Task: estimate the PET-OMat-S (machine-learned potential) result for rock-salt YS (space group Fm-3m).
Answer: volume 21.1 Å³ per atom
Measurements on YS (Fm-3m) find a volume of 20.65 Å³/atom (diffraction).